First-principles data

Formula, Space group, System, measured, Method, Remark, Result
Eu2FeH6, Fm-3m, -0.5% biaxial strain in the (001) plane, -, DFT-r2SCAN, -, net spin moment 1.56 Bohr magnetons per atom
B20 nickel monosilicide, -, -1.2% [001] uniaxial strain, -, DFT-PBEsol, -, "density of states within about 0.2 eV of the Fermi energy 0.327 states/eV per atom; strain energy 0.635 meV atom⁻¹; σ (uniaxial, tension positive) -1.148 GPa"
Ni2PtSc3, "P4/mmm, no. 123", -, -, DFT-PBEsol, -, B0 129 GPa
Cd7S6Se, R3m, -, -, DFT-r2SCAN, -, harmonic average of the effective mass of holes over crystal directions 0.447 m_e
RuTa2Ti2, "I4/mmm, no. 139", -, -, DFT-PBEsol, -, elastic stiffness coefficient c33 233.0 GPa; elastic stiffness coefficient c44 73.74 GPa; polycrystalline Poisson's ratio ν (Hill average) 0.368; polycrystalline P-wave velocity 4.747 km s⁻¹; polycrystalline transverse sound velocity 2.170 km s⁻¹; Debye temperature ΘD from the average sound velocity 289.4 K
alpha-silver aluminate, -, -1.6% isotropic strain within the (0001) plane, "unstrained AgAlO2 (3-layer polytype, R-3m): highest zone-centre phonon = 711 cm⁻¹ (powder, Raman)", DFT-r2SCAN, without LO-TO splitting, highest optical phonon frequency at Γ 726 cm^-1
Ag8CoCu, "Cmmm, no. 65", -, -, DFT-HSE06, not the ground state, net spin moment 0.21 Bohr magnetons per atom
cadmium orthosilicate (Cd2SiO4), "P-3m1, no. 164", -, -, DFT-PBEsol, -, lowest q = 0 optical phonon frequency ν_opt (minus sign if imaginary) 24.05 cm^-1
GaAlP2, P3m1, "+3% uniaxial strain along [11-20], other dimensions held", -, MACE-MPA-0 (machine-learned potential), -, "strain energy 8.288 meV atom⁻¹; σ (uniaxial, tension positive) 4.139 GPa"
Cu2FePd, "P4mm, no. 99", -, -, DFT-PBEsol, -, elastic stiffness coefficient c12 95.82 GPa; elastic stiffness coefficient c13 158.8 GPa; elastic stiffness coefficient c33 211.1 GPa; elastic stiffness coefficient c44 109.6 GPa; largest local spin magnetic moment μ_spin 2.782 μ_B; polycrystalline Poisson's ratio ν (Hill average) 0.330
C4SiTa2Ti, "P3m1, no. 156", -, -, DFT-HSE06, without LO-TO splitting, highest optical phonon frequency at Γ 744 cm^-1
Ca2O8Pb3, "C2/m, no. 12", -, -, SevenNet-0 (machine-learned potential), -, volume per atom 15.9 Å3/atom
LaOsGe3, I4mm, -, -, DFT-HSE06, doubtful: it includes the strain energy of another functional's geometry, enthalpy of formation -0.59 eV/atom
CaCu5-type Pt5Sr, -, -, volume = 18.35 Å³/atom (diffraction), DFT-r2SCAN, -, volume per atom 18.7 Å3/atom
Cu2GeHgS3Se, "Cm, no. 8", -, -, DFT-PBEsol, -, enthalpy of formation -0.31 eV/atom
As2Ga7P2Sb3, "I-4m2, no. 119", -, -, DFT-PBEsol, doubtful: the gap is so narrow that the bands may be crossed or inverted, calculated smallest direct gap 0.067 eV
Co2GaY3, "P4/mmm, no. 123", -2.25% biaxial (001) strain at constant perpendicular cell length, -, DFT-PBEsol, -, calculated energy band gap 0.00 eV
GaAl2NP2, P3m1, "+1% biaxial strain in the (0001) plane, other dimensions held", -, DFT-HSE06, -, calculated energy band gap 0.88 eV
PdRuTi4, "P4/mmm, no. 123", -2% isotropic strain within the (001) plane, -, DFT-r2SCAN, without LO-TO splitting, highest optical phonon frequency at Γ 333 cm^-1
Ba3ZnCdSb4, Cm, -, -, PET-OMat-S (machine-learned potential), -, B0 30 GPa
AgHfSn2, "P4/mmm, no. 123", -, -, DFT-PBEsol, -, enthalpy of formation -0.18 eV/atom
C5Si2Ta2Zr, "P3m1, no. 156", -, -, DFT-r2SCAN, -, lowest q = 0 optical phonon frequency ν_opt (minus sign if imaginary) 42.31 cm^-1
MgHg2Te3, I-4m2, -, -, PET-MAD-S 1.6 (machine-learned potential), -, enthalpy of formation -0.50 eV/atom
BaBi2Sr2, "P-3m1, no. 164", with the lattice vectors of BaSr2Sb2, -, DFT-HSE06, doubtful: two programs disagree under PBEsol, calculated energy band gap 1.51 eV